First-principles data

crystal, space group, case, measured, theory, remark, result
Rh₃PtNi₂Al₆, P4mm, -, -, r2SCAN meta-GGA, -, density of states within about 0.4 eV of the Fermi level 0.370 states/eV per atom
In3Ga3As4Sb2, Cm, -, -, DFT (PBEsol), -, volume 27.3 Å³ per atom
MgF₂, P3₁21, -, MgF2 (P42/mnm): band gap 12.4 eV (reflectance), r²SCAN0, -, calculated smallest direct gap 9.859 eV
BiSb₃Se₄Te₂, Pm, (001) in-plane biaxial strain of +1.5%, -, PBE+D3(BJ), doubtful: the gap is so narrow that the bands may be inverted, hole mass (harmonic mean over directions) 0.107 m_e
Li₂SnF₆, P3̄1m, -, -, PBE+D3(BJ), -, volume 10.9 Å³ per atom
Li₂Cu₂NCl, Immm, (010) in-plane biaxial strain of +1.5%, -, r2SCAN meta-GGA, doubtful, hole mass (harmonic mean over directions) 1.408 m_e
W₃MoO₁₂, P4/mmm, (001) in-plane biaxial strain of -0.5%, -, DFT (PBE), -, calculated band gap 0.15 eV
rocksalt ScS, -, -, volume 17.23 Å³/atom (diffraction), WC, -, volume 17.2 Å³ per atom